Within r2SCAN0, LiCr₃O₈ (Pnnm, No. 58) (uniaxially strained by +1% along [001]) (remark: not the ground state) is found to have a magnetization M of 0.2 μ_B/atom.

Within vdW-DF-cx, CsReN2F2 (C2/c) is found to have a theoretical band-gap energy of 1.1 eV.

When MgS (Fm-3m) is measured, the volume is 17.61 Å³/atom (diffraction). MgS (P63mc) was studied in SevenNet-l3i5 (machine-learned potential), where its volume equals 23 Å3/atom.

Sb₂Sn₂O₇ (Fd3̄m, No. 227) was studied in r2SCAN meta-GGA, where its hole effective mass (harmonic mean over directions) equals 2.571 mₑ.

ordered Hg₀.₅Zn₀.₅S (P3m1, No. 156) ((0001) in-plane biaxial strain of -1.2%) was studied in PET-OMat-S+D3(BJ) (machine-learned potential) (remark: without LO-TO splitting), where its highest phonon wavenumber at q = 0 (without LO–TO splitting) equals 333 cm-1.

Experimentally, PbTiO3 (Pm-3m) has a C11 of 234 GPa (cubic paraelectric, 783 K) and a C44 of 62 GPa (cubic paraelectric, 783 K). Experimentally, PbTiO3 (P4mm) has a Young's modulus of 81 GPa (298 K). cubic lead titanate was studied in MACE-MPA-0 (machine-learned potential), where its VRH shear modulus G equals 89.14 GPa, its polycrystalline Young's modulus (Hill) equals 228.8 GPa, its C11 equals 285.6 GPa, its C12 equals 121.3 GPa and its C44 equals 94.11 GPa.

Within DFT (PBEsol), NaCu3O2 (R-3m) (remark: without LO-TO splitting) is found to have a highest phonon wavenumber at q = 0 (without LO–TO splitting) of 664 cm-1.

As measured, SbI3 (R-3) has a volume of 42.20 Å³/atom (diffraction). rhombohedral antimony triiodide (R3̄, No. 148) was studied in PET-OMat-S+D3(BJ) (machine-learned potential), where its volume equals 40 Å3/atom.

Within revPBE, PdFe₅ (P6̄m2, No. 187) (remark: doubtful: it includes the strain energy of another functional's geometry) is found to have an E_f of 0.3 eV/atom.

When Fe (Im-3m) is measured, the saturation moment per atom is 2.22 μB (from saturation magnetisation). ferrite (iron) was studied in DFT-LDA, where its magnetization M equals 2.1 μ_B/atom.

Within HSE06@PBE, Sn2Ge2SeTe3 (Cm) (+1.5% uniaxial strain along [001]) is found to have a theoretical E_g^dir of 0.746 eV.

Within MS2, Sc₂Ti₂O₇ (Fd3̄m, No. 227) (using the Yb₂Ti₂O₇ cell parameters) is found to have a CBM effective mass of 1.16 mₑ.

Within DFT (PBE), Pb₂ZrSnO₆ (R3m, No. 160) is found to have an E_f of -1.9 eV/atom.

Experiment gives Mg0.5Zn0.5O (alloy, P63mc) a band gap of 4.5 eV (film). Within revPBE, ordered Mg₀.₅Zn₀.₅O (R3̄m, No. 166) ((0001) in-plane biaxial strain of +0.8%) is found to have a theoretical E_g^dir of 3.047 eV.

Within DFT (PBEsol), HfSnGe₂O₈ (Cmm2, No. 35) ((001) in-plane biaxial strain of +1.5%) is found to have an ε_s of 19.

In experiments on unstrained BN (phase not stated), the band gap is 6.4 eV (300 K, indirect). w-boron nitride (P6₃mc, No. 186) (uniaxially strained by +1.2% along [11̄00]) was studied in GW (G0W0@PBEsol), where its theoretical band-gap energy equals 6.7 eV.

Within DFT (PBE), MgY4ScRh2 (R-3m) is found to have an E_f of -0.3 eV/atom.

Within PBE+D3(BJ), Al8P5As3 (Pm) is found to have a volume of 21 Å3/atom.

ordered Sn₀.₅Si₀.₅O₂ (Cmmm, No. 65) ((010) in-plane biaxial strain of +1.5%) was studied in PW91, where its theoretical E_g^dir equals 0.968 eV.

Within optB88-vdW, TiNbAlC (P6̄m2, No. 187) ((0001) in-plane biaxial strain of +0.5%) is found to have a volume of 14 Å3/atom.

RbAu₃Se₂ (P3̄m1, No. 164) (uniaxially strained by +1.5% along [0001]) was studied in DFT (PBE), where its lowest zone-centre optic mode frequency (negative when imaginary) equals 24.96 cm-1, its orientationally averaged electronic relative permittivity ε_r,∞ equals 5.646 and its directionally averaged long-wavelength refractive index equals 2.376.

Within SCAN, cubic potassium bismuthide is found to have a theoretical band-gap energy of 0.7 eV.

Within PET-OMat-S (machine-learned potential), RuNi₄Si₁₀ (Immm, No. 71) is found to have a VRH shear modulus G of 44.49 GPa, a polycrystalline Young's modulus (Hill) of 121.9 GPa, a ν (Hill average) of 0.370, a longitudinal wave velocity of the polycrystalline aggregate of 6.563 km/s, a polycrystalline transverse sound velocity of 2.984 km/s and a Debye temperature derived from elastic moduli of 418.9 K.

Mn₃CuZn₄ (Im3̄m, No. 229) was studied in DFT (PBE), where its theoretical band-gap energy equals 0.0 eV.